{"compound": "Ca4 N1 Sb1 Te1", "space_group": "Cmcm, orthorhombic", "method": "SOGGA11", "remark": "doubtful: it includes the strain energy of another functional's geometry", "ΔEf [eV atom⁻¹]": -1.21}
{"compound": "Si3GeC6", "space_group": "Cm", "system": "+1.5% biaxial strain in the (100) plane", "method": "OFR2", "calculated minimum direct energy gap [eV]": 1.032}
{"compound": "intermetallic CoIn₄", "space_group": "Pm3̄m, cubic", "method": "DFT-r2SCAN", "average DOS within approximately ±0.2 eV of the Fermi level [states/eV per atom]": 0.413, "orientationally averaged unscreened plasma frequency [eV]": 4.477, "orientation-averaged ρλ product [10⁻¹⁶ Ω m²]": 16.67}
{"compound": "MgZrAuAg", "space_group": "F-43m", "method": "optB86b-vdW", "ΔEf [eV atom⁻¹]": -0.42}
{"compound": "intermetallic Pt₇Ni₂", "space_group": "P3̄1m, trigonal", "system": "at 2.5 GPa", "method": "DFT-PBEsol", "average DOS within approximately ±0.2 eV of the Fermi level [states/eV per atom]": 1.575, "spin polarization P close to the Fermi level [%]": -39.35, "highest spin magnetic moment among all atomic sites [Bohr magnetons]": 0.860}
{"compound": "VMnF₆ (vanadium manganese fluoride)", "space_group": "R3̄, rhombohedral", "method": "r2SCAN+rVV10", "remark": "not the ground state; doubtful: the run may have ended in a false, metastable or unconverged electronic or spin state", "average DOS within approximately ±0.2 eV of the Fermi level [states/eV per atom]": 0.902, "spin polarization P close to the Fermi level [%]": -47.59}
{"compound": "K3RbSnGeAs4", "space_group": "P1", "method": "DFT (LDA)", "remark": "doubtful: it includes the strain energy of another functional's geometry", "ΔEf [eV atom⁻¹]": -0.39}
{"compound": "Sc₅GaN₆ (scandium gallium nitride)", "space_group": "Cm, monoclinic", "method": "DFT-HSE06", "calculated band gap Eg [eV]": 3.83}
{"compound": "SrZnW₂O₈ (strontium zinc tungsten oxide)", "space_group": "I4̄, tetragonal", "method": "DFT (LDA)", "electron band mass [m0]": 0.85}
{"compound": "Ag2 Al1 Ga1 Te6 Zn2", "space_group": "P1, triclinic", "system": "at 6 GPa", "method": "DFT-HSE06", "calculated band gap Eg [eV]": 1.42}
{"compound": "ScGaN2", "space_group": "R-3m", "method": "PET-OMat-S (machine-learned potential)", "volume [Å³ per atom]": 10.7}
{"compound": "C4 Hf1 Si1 V2", "space_group": "P3m1, trigonal", "system": "with the lattice vectors of HfCr₂SiC₄", "method": "DFT-HSE06", "softest optical mode frequency at q = 0 (negative if unstable) [cm⁻¹]": 89.33}
{"compound": "Cu2 Ga1 In1 Se2 Te2", "space_group": "P1, triclinic", "method": "DFT-HSE06", "remark": "without LO-TO splitting", "highest-frequency Γ mode without LO–TO splitting [cm⁻¹]": 229}
{"compound": "intermetallic FeZn₅", "space_group": "R32, rhombohedral", "method": "r2SCAN+rVV10", "remark": "not the ground state", "total magnetic moment per atom [μ_B/atom]": 0.44}
{"compound": "zinc-blende MgTe", "system": "biaxial ε∥ = +0.8%, (001) plane", "experiment": "unstrained MgTe (P63mc): volume 33.00 Å³/atom (diffraction)", "method": "PET-OMat-S (machine-learned potential)", "volume [Å³ per atom]": 34.7}
{"compound": "KLaSn₂O₆ (potassium lanthanum tin oxide)", "space_group": "C2/m, monoclinic", "method": "DFT (LDA)", "remark": "doubtful: it includes the strain energy of another functional's geometry", "ΔEf [eV atom⁻¹]": -2.33}
{"compound": "intermetallic MgScIrPt", "space_group": "F4̄3m, cubic", "method": "DFT-HSE06", "remark": "doubtful: it includes the strain energy of another functional's geometry", "ΔEf [eV atom⁻¹]": -1.05}
{"compound": "wurtzite GaAs", "space_group": "P6₃mc, hexagonal", "experiment": "GaAs (F-43m): volume 22.59 Å³/atom (diffraction)", "method": "GFN1-xTB (tight binding)", "volume [Å³ per atom]": 24.1}
{"compound": "gahnite (ZnAl₂O₄)", "system": "(110)-plane biaxial strain: -3%, cell clamped out of plane", "experiment": "unstrained ZnAl2O4 (Fd-3m): highest zone-centre phonon 758 cm⁻¹ (single crystal, Raman)", "method": "r2SCAN+D3(BJ)-ATM", "remark": "without LO-TO splitting", "highest-frequency Γ mode without LO–TO splitting [cm⁻¹]": 847}
{"compound": "In2Ga3P4Sb", "space_group": "R3m", "system": "+1.6% biaxial strain in the (0001) plane", "method": "DFT-r2SCAN", "softest optical mode frequency at q = 0 (negative if unstable) [cm⁻¹]": 40.02}
{"compound": "intermetallic MgYScPt₂", "space_group": "I4̄m2, tetragonal", "system": "(001)-plane biaxial strain: +1.5%, cell clamped out of plane", "method": "PET-OMat-S (machine-learned potential)", "total energy per atom referenced to zero strain [meV per atom]": 5.407, "average in-plane stress (σxx + σyy)/2 (tensile > 0) [GPa]": 2.660}
{"compound": "Li₂Si (lithium silicide)", "space_group": "R3̄m, rhombohedral", "method": "WC", "average DOS within approximately ±0.2 eV of the Fermi level [states/eV per atom]": 0.180}
{"compound": "NiSi₂ (nickel silicide)", "space_group": "P4/mmm, tetragonal", "experiment": "NiSi2 (Fm-3m): density 4.83 g/cm³", "method": "DFT-r2SCAN", "crystal density [g/cm3]": 4.896, "average nearest-neighbor distance ⟨dNN⟩ [angstrom]": 2.359, "a-axis lattice constant [angstrom]": 2.750, "cell length c [angstrom]": 5.151, "mean Ni-site bond distance (CN = 8) [angstrom]": 2.400}
{"compound": "Ta₃Sn₂PbSe₆ (tantalum tin lead selenide)", "space_group": "P6̄2m, hexagonal", "method": "DFT-PBEsol", "bulk modulus B [GPa]": 66}